Computed values

* Ca₂AgAuP₂ [No. 12]: DFT-HSE06 atomic volume 20.9 Å3/atom
* Ti₂AlN [No. 194], ε = +2% along [11̄00], all other strain components zero: DFT-PBEsol density of states within about 0.2 eV of the Fermi energy 0.475 states/eV per atom, strain energy 5.075 meV/atom, applied uniaxial stress (σ > 0 for tension) 6.217 GPa
* LiRbKAs [No. 216]: DFT-PBEsol atomic volume 31.5 Å3/atom
* ordered Rb₀.₅Cs₀.₅InSe₂ [No. 187]: PET-OMAD-S (machine-learned potential) formation energy -0.83 eV per atom
* TeO3 [R-3c], -2% biaxial strain in the (0001) plane: SOGGA11-X computed smallest direct gap 5.289 eV, strain energy 5.589 meV/atom, average in-plane stress (σ_xx + σ_yy)/2 (tensile > 0) -3.554 GPa
* ZnSnSSe [P2/m]: DFT-PBEsol atomic volume 20.9 Å3/atom
* B₂Al₂NP₃ [No. 5]: PET-OMAD-S (machine-learned potential) compression modulus 137 GPa
* Ga2Al2P3Sb [C2], at 1.5 GPa: DFT-HSE06 computed energy gap 1.71 eV
* ScMn₅ [No. 216]: DFT-HSE06 (remark: not the ground state; doubtful) formation energy 0.23 eV per atom
* CsSrSb [No. 129]: DFT-r2SCAN atomic volume 48.6 Å3/atom
* Rb3K2AgSb2 [R-3m]: r2SCAN+SOC electron effective mass m* 0.20 mₑ
* Pd₃Se₂ [No. 155]: DFT-HSE06 atomic volume 18.8 Å3/atom
* CdCo₃Al₂ [No. 123]: DFT-HSE06 density of states within about 0.2 eV of the Fermi energy 0.221 states/eV per atom
* Cr3Si-type Ti₃Pt: DFT-r2SCAN atomic volume 15.8 Å3/atom [experiment: volume 15.91 Å³/atom (diffraction)]
* Nb2CuAg3 [P-6m2]: DFT-PBEsol atomic volume 15.9 Å3/atom
* LaNiGe2Si [I4mm]: DFT-PBEsol softest optical mode frequency at q = 0 (negative if unstable) 114.7 cm^-1, phonon contribution to the basal-plane electrical resistivity at 300 K 9.423 micro-ohm cm, c-axis electron-phonon resistivity at 300 K 33.80 micro-ohm cm, electron-phonon coupling strength λ 0.233, electron mean free path at 300 K 15.62 nm